Computed values

| crystal | space group | system | functional | remark | result | lab value |
|---|---|---|---|---|---|---|
| ordered CuS0.25Te0.75 | #99 | - | r2SCAN+rVV10 | - | density 6.610 g/cm3; average nearest-neighbor distance ⟨dNN⟩ 2.474 Å; length of lattice vector a 3.772 Å; c 11.81 Å; mean radius of the first coordination shell around the copper site 2.559 Å | - |
| YTaN2O | P4mm | at 2.5 GPa | HSE06 hybrid DFT | - | length of lattice vector a 3.952 Å; c 4.225 Å; density 7.900 g/cm3; average nearest-neighbor distance ⟨dNN⟩ 2.016 Å; min. O–1NN distance 1.863 Å; longest O–neighbour distance in the first coordination sphere 1.863 Å | - |
| CdMg2S5Zn2 | #119 | - | SevenNet-0 (machine-learned potential) | - | lowest zone-centre optic mode frequency (negative when imaginary) 50.61 1/cm | - |
| B20 MnSi | - | at a pressure of 5 GPa | SevenNet-0 (machine-learned potential) | - | average volume per atom 11.3 Å3/atom | MnSi (P213) at ambient pressure: volume 11.82 Å³/atom (diffraction) |
| CMgTi2 | #160 | - | HSE06 hybrid DFT | - | lowest zone-centre optic mode frequency (negative when imaginary) 114.5 1/cm | - |
| Ni6RhCo | P4/mmm | - | r2SCAN meta-GGA | - | D(E) averaged from about 0.2 eV below to about 0.2 eV above EF 1.158 states/eV per atom; spin polarisation near the Fermi level -74.76 %; maximum spin magnetic moment on a single atom 1.936 Bohr magnetons | - |
| Cd2Cs2KMg2RbSb4 | #42 | +2.4% axial strain along [100] at fixed cross-section | HSE06 hybrid DFT | - | average nearest-neighbor distance ⟨dNN⟩ 3.218 Å; min. Rb–1NN distance 3.737 Å; longest Rb–neighbour distance in the first coordination sphere 4.456 Å | - |
| Sc5Pt4Hg | P4/mmm | - | DFT (PBEsol) | - | average volume per atom 18.0 Å3/atom | - |
| Cs2F5Ni | #123 | - | WC | - | total magnetic moment per atom 0.00 μB per atom | - |
| FeGe2 | #136 | - | SevenNet-l3i5 (machine-learned potential) | - | E_f -0.02 eV atom⁻¹ | - |
| 3R-S2Ta | - | (0001)-plane biaxial strain: -0.5% | BEEF-vdW | - | D(E) averaged from about 0.2 eV below to about 0.2 eV above EF 0.797 states/eV per atom; mean carrier speed at the Fermi energy 2.505 10⁵ m/s; energy relative to the unstrained structure 0.829 meV atom⁻¹; mean in-plane stress (negative in compression) -1.207 GPa | - |
| ordered Ta3Ga0.5Al0.5 | #187 | - | MACE-MPA-0 (machine-learned potential) | - | average volume per atom 17.4 Å3/atom | - |
| C2O4Pb | #15 | - | r2SCAN+rVV10 | - | average Pb-site bond length (4 nearest neighbors) 2.494 Å | - |
| Hf2O8PbZr | #111 | - | r2SCAN meta-GGA | - | mh* (harmonic average over directions) 1.653 mₑ; 50th-percentile optical transition energy 8.318 eV | - |
| HgS2Te3Zn4 | #8 | - | HSE06 hybrid DFT | - | E_f -0.61 eV atom⁻¹ | - |
| chalcopyrite-type P2SiZn | - | (001)-plane biaxial strain: +1.6% | r2SCAN meta-GGA | - | average volume per atom 19.2 Å3/atom | - |
| Ag2Cu2Pt3 | #12 | - | DFT (PBEsol) | - | compression modulus 195 GPa | - |
| Co3N | P6322 | -0.8% biaxial strain in the (10-10) plane | SevenNet-l3i5 (machine-learned potential) | - | average volume per atom 9.8 Å3/atom | - |
| PSb2Sc4Si | #164 | - | MACE-MPA-0 (machine-learned potential) | without LO-TO splitting | top zone-centre optical mode 308 1/cm | - |
| Au4FePdSb | #123 | - | r2SCAN meta-GGA | not the ground state | D(E) averaged from about 0.4 eV below to about 0.4 eV above EF 0.597 states/eV per atom; maximum spin magnetic moment on a single atom 3.390 Bohr magnetons | - |
| C9H3BCl4F2N2 | #2 | at a pressure of 3 GPa | HSE06+D3(BJ) | - | calculated band gap Eg 2.06 eV | - |
| CoN2 | #14 | lattice fixed to that of IrN2 | SCAN+rVV10 | - | total magnetic moment per atom 0.35 μB per atom | - |
| CaCuO2 | #11 | at a pressure of 2 GPa | r2SCAN meta-GGA | - | length of lattice vector a 3.460 Å; length of lattice vector b 4.388 Å; c 6.659 Å; density 4.633 g/cm3; average nearest-neighbor distance ⟨dNN⟩ 1.949 Å; min. Cu–1NN distance 1.844 Å | - |
| orthorhombic AlKO2 | - | (001)-plane biaxial strain: +0.8% | r2SCAN+rVV10 | - | calculated minimum direct energy gap 4.872 eV | - |
| Ag2Ca3Sn | #123 | - | r2SCAN meta-GGA | - | E_f -0.44 eV atom⁻¹ | - |
| Fe2Na2OSe2 | #139 | all spins aligned parallel | DFT-LDA | - | maximum spin magnetic moment on a single atom 2.260 Bohr magnetons | Fe2Na2OSe2 (I4/mmm): ordered moment 3 μB (powder, for Fe, 57Fe Mössbauer hyperfine field extrapolated to 0 K) |
| Hf4InGa | C2/m | on the lattice of Ti4InGa | BLYP | - | D(E) averaged from about 0.2 eV below to about 0.2 eV above EF 0.541 states/eV per atom | - |
| AlPGeS | P3m1 | on the lattice of AlPSiS | PET-OMAD-S+D3(BJ) (machine-learned potential) | - | G_VRH 37.98 GPa; E_VRH 93.91 GPa; single-crystal elastic constant C11 142.4 GPa; single-crystal elastic constant C12 32.59 GPa; single-crystal elastic constant C13 23.09 GPa; single-crystal elastic constant C33 100.9 GPa | - |
| As3Cd2Sr2 | #12 | - | SevenNet-l3i5 (machine-learned potential) | - | G_VRH 20.10 GPa; E_VRH 51.94 GPa; Poisson's ratio (Voigt–Reuss–Hill average) 0.292; polycrystalline longitudinal elastic wave velocity vl 3.536 km/s; aggregate shear-wave velocity VS 1.916 km/s; Debye temperature derived from elastic moduli 212.0 K | - |
| AgCuCd4 | C2/m | on the lattice of AgCuZn4 | HSE06 hybrid DFT | - | calculated band gap Eg 0.00 eV | - |
| Ga3AlPBi3 | Pmm2 | - | PET-MAD-S 1.6 (machine-learned potential) | - | average volume per atom 28.8 Å3/atom | - |
| Fe2In3 | #164 | - | TASK | - | total magnetic moment per atom 0.98 μB per atom | - |